When Na4CdAs2 (#166) is calculated with a calculation of effective masses (r2SCAN on HSE06's structure, without spin-orbit coupling), the ⟨m_h*⟩ is 1.28 m_0, the DOS effective mass of electrons m_de is 0.19 m_0, the electron effective mass in the lightest direction is 0.14 m_0, the m*_e along the heaviest axis is 0.23 m_0, the vertical energy gap from the conduction band edge to the next band up is 2.40 eV and the hole density-of-states effective mass is 3.09 m_0. When BaPbSn2O6 (R3) is calculated with a calculation of effective masses (r2SCAN on HSE06's structure, without spin-orbit coupling), the ⟨m_h*⟩ is 2.57 m_0, the DOS effective mass of electrons m_de is 0.53 m_0, the electron effective mass in the lightest direction is 0.54 m_0, the m*_e along the heaviest axis is 0.54 m_0, the vertical energy gap from the conduction band edge to the next band up is 1.88 eV and the hole density-of-states effective mass is 7.19 m_0. We ran r2SCAN, averaged at 300 K on K2Pb2O3 (#199) and found that its ⟨m_h*⟩ is 0.34 m_0. We ran a calculation of effective masses (r2SCAN on HSE06's structure, without spin-orbit coupling) on CdSiN2 (I-42d) and found that its ⟨m_h*⟩ is 1.14 m_0, its DOS effective mass of electrons m_de is 0.32 m_0, its electron effective mass in the lightest direction is 0.33 m_0, its m*_e along the heaviest axis is 0.33 m_0, its vertical energy gap from the conduction band edge to the next band up is 1.44 eV and its hole density-of-states effective mass is 2.78 m_0. We ran a calculation of effective masses (r2SCAN on HSE06's structure, without spin-orbit coupling) on YBi(AsO4)2 (#119) and found that its ⟨m_h*⟩ is 0.76 m_0, its DOS effective mass of electrons m_de is 1.06 m_0, its electron effective mass in the lightest direction is 0.46 m_0, its m*_e along the heaviest axis is 1.59 m_0, its vertical energy gap from the conduction band edge to the next band up is 1.92 eV and its hole density-of-states effective mass is 1.86 m_0. When Ca3BiBr3 (#221) is calculated with r2SCAN+rVV10, averaged at 300 K, the ⟨m_h*⟩ is 0.47 m_0. When LiSn(CN2)N (R3m) is calculated with r2SCAN, averaged at 300 K, the ⟨m_h*⟩ is 1.30 m_0. When silver tetrachloroaurate (#15) is calculated with r2SCAN, averaged at 300 K, the ⟨m_h*⟩ is 1.77 m_0. When RbCrI3 (C2/c) is calculated with r2SCAN+rVV10, averaged at 300 K, the ⟨m_h*⟩ is 4.05 m_0. When Cs2TlAlH6 (#225) is calculated with a calculation of effective masses (r2SCAN on HSE06's structure, without spin-orbit coupling), the ⟨m_h*⟩ is 0.40 m_0, the DOS effective mass of electrons m_de is 1.59 m_0, the electron effective mass in the lightest direction is 0.55 m_0, the m*_e along the heaviest axis is 0.55 m_0, the vertical energy gap from the conduction band edge to the next band up is 2.44 eV and the hole density-of-states effective mass is 1.14 m_0. We ran r2SCAN+D4, averaged at 300 K on GaGe2As (#160) and found that its ⟨m_h*⟩ is 0.29 m_0. When tungsten(IV) selenide (#187) is calculated with r2SCAN+D4, averaged at 300 K, the ⟨m_h*⟩ is 0.99 m_0. As measured, WSe2 (single layer, P63/mmc) has a hole mass of 0.54 m_e (monolayer, film, ARPES). When LuCu4Se2I3 (#156) is calculated with a calculation of effective masses (r2SCAN on HSE06's structure, without spin-orbit coupling), the ⟨m_h*⟩ is 1.386 m_0, the DOS effective mass of electrons m_de is 0.291 m_0, the electron effective mass in the lightest direction is 0.201 m_0, the m*_e along the heaviest axis is 0.975 m_0, the vertical energy gap from the conduction band edge to the next band up is 1.13 eV and the hole density-of-states effective mass is 2.307 m_0. We ran r2SCAN, averaged at 300 K on Tl3SbO4 (#173) and found that its ⟨m_h*⟩ is 2.78 m_0. We ran r2SCAN+rVV10, averaged at 300 K on nickel(II) selenate (#63) and found that its ⟨m_h*⟩ is 4.58 m_0. When Li6CaCd2O6 (#148) is calculated with r2SCAN, averaged at 300 K, the ⟨m_h*⟩ is 2.71 m_0. We ran r2SCAN+rVV10, averaged at 300 K on Sr2ZnO2Cl2 (I4/mmm) and found that its ⟨m_h*⟩ is 0.73 m_0. When PbAlI5 (P4/n) is calculated with r2SCAN+rVV10, averaged at 300 K, the ⟨m_h*⟩ is 0.44 m_0. When Li4CuCl3 (#221) is calculated with r2SCAN+rVV10, averaged at 300 K, the ⟨m_h*⟩ is 0.99 m_0. When Tl4Ba3S5 (#164) is calculated with r2SCAN+rVV10, averaged at 300 K, the ⟨m_h*⟩ is 0.86 m_0. When CsAu3S2 (#164) is calculated with r2SCAN+rVV10, averaged at 300 K, the ⟨m_h*⟩ is 0.58 m_0. We ran r2SCAN, averaged at 300 K on Pb2OIF (#67) and found that its ⟨m_h*⟩ is 1.517 m_0. When B4SeS3 (#156) is calculated with r2SCAN, averaged at 300 K, the ⟨m_h*⟩ is 0.75 m_0. When Al4As2O9 (#165) is calculated with r2SCAN, averaged at 300 K, the ⟨m_h*⟩ is 1.98 m_0.